At the PBE level, α-CsCl (+1% (001) biaxial strain) shows a mean electronic relative permittivity of 2.712. As measured, unstrained CsCl (Pm-3m) has an electronic permittivity of 2.62. At the PBE level, B1 KH shows a mean electronic relative permittivity of 2.722, a long-wavelength refractive index (mean over directions) of 1.650 and a birefringence (extraordinary less ordinary index) of 0.000. In experiments on it, the refractive index is 1.453 (cubic, at 589 nm). At the PBEsol level, hawleyite (CdS) (+1.5% (111) biaxial strain, out-of-plane dimension fixed) (remark: doubtful) shows a mean electronic relative permittivity of 6.567 and a long-wavelength refractive index (mean over directions) of 2.563. Experimentally, unstrained CdS (hawleyite, F-43m) has a refractive index of 2.5 (at 589 nm). Experimentally, unstrained CdS (zincblende, F-43m) has an electronic permittivity of 5.27. According to PBEsol, ordered AlAs₀.₈₇₅Sb₀.₁₂₅ in No. 6 (-1% (001) biaxial strain) (remark: doubtful) has a mean electronic relative permittivity of 9.893 and a long-wavelength refractive index (mean over directions) of 3.145. According to LDA, TiO₂ in No. 152 has a mean electronic relative permittivity of 3.694, a long-wavelength refractive index (mean over directions) of 1.922 and a birefringence (extraordinary less ordinary index) of 0.038. Measurements on TiO2 (phase not stated) find a refractive index of 2.71. Measurements on TiO2 (rutile, P42/mnm) find an electronic permittivity of 7.37 (weighted mean over directions) and a size of the birefringence of 0.287 (visible). At the PBE level, ordered Ge₂.₅Sn₀.₅N₄ in No. 6 (remark: doubtful) shows a mean electronic relative permittivity of 5.596. At the r²SCAN level, Sc3Ga2AlN6 in Cm (-0.8% biaxial strain in the (100) plane) shows a mean electronic relative permittivity of 5.820 and a long-wavelength refractive index (mean over directions) of 2.413. At the PBEsol level, MgCdZnO₃ in No. 156 (-1% (112̄0) biaxial strain) (remark: doubtful) shows a mean electronic relative permittivity of 5.031 and a long-wavelength refractive index (mean over directions) of 2.243. At the PBEsol level, In₅AlP₆ in No. 115 (under 1.5 GPa pressure) (remark: doubtful) shows a mean electronic relative permittivity of 10.69 and a long-wavelength refractive index (mean over directions) of 3.269. At the PBE+U level, ordered Mg₀.₅Cd₀.₂₅Zn₀.₂₅O in No. 156 (under 3 GPa pressure) (remark: doubtful) shows a mean electronic relative permittivity of 4.079. At the PBE level, zincblende BP shows a mean electronic relative permittivity of 9.194, a long-wavelength refractive index (mean over directions) of 3.032 and a birefringence (extraordinary less ordinary index) of 0.000. Experimentally, BP (F-43m) has an electronic permittivity of 8.2 (zinc-blende) and a refractive index of 2.98 (single crystal, Brewster angle at 778 nm). According to PBEsol, InGa4AlP6 in R3 (+2% biaxial strain in the (0001) plane, other dimensions held) (remark: doubtful) has a mean electronic relative permittivity of 10.47 and a long-wavelength refractive index (mean over directions) of 3.236. According to PBE, MgCdZnTe₃ in No. 156 (remark: doubtful) has a mean electronic relative permittivity of 7.730 and a long-wavelength refractive index (mean over directions) of 2.780. According to PBE, Ga₂AlAs₃ in No. 44 (uniaxially strained by -0.8% along [010]) (remark: doubtful) has a mean electronic relative permittivity of 13.17 and a long-wavelength refractive index (mean over directions) of 3.630. According to r²SCAN, ordered ZnS₀.₅Se₀.₅ in No. 156 has a mean electronic relative permittivity of 5.885. At the PBE level, cubic SrTiO₃ (under 6 GPa pressure) shows a mean electronic relative permittivity of 6.164, a long-wavelength refractive index (mean over directions) of 2.483 and a birefringence (extraordinary less ordinary index) of 0.000. In the lab, SrTiO3 (Pm-3m) at ambient pressure shows an electronic permittivity of 6.1 (refractive index squared). In the lab, SrTiO3 (cubic, Pm-3m) at ambient pressure shows a refractive index of 2.38 (at 656.3 nm). In the lab, SrTiO3 (phase not stated) at ambient pressure shows a size of the birefringence of 0.0024 (single crystal, fully 18O-substituted, approximate low-temperature maximum, under 1.40 kV/cm along [110], rotating analyzer).